First-principles data

crystal; symmetry; experiment; theory; volume [Å³/atom]
Hf2ZrTiN4Br4; Fmm2; -; MACE-MPA-0+D3(BJ) (machine-learned potential); 20
In5P2Sb3; Imm2; -; PET-MAD-S 1.6 (machine-learned potential); 31
Ga6Al2In4As3Sb9; Cm, monoclinic; -; DFT-r2SCAN; 29
TiAl3-type TaGa3; -; volume = 16.05 Å³/atom (diffraction); DFT (LDA); 15
Si3CGe2; I-4m2; -; PET-OMat-S (machine-learned potential); 17
Al12SbP3As8; Cm, monoclinic; -; DFT-PBE; 23
CrOCl; Pmmn; -; vdW-DF-C09; 15
Mg2La12InPb; P1; -; PW91; 34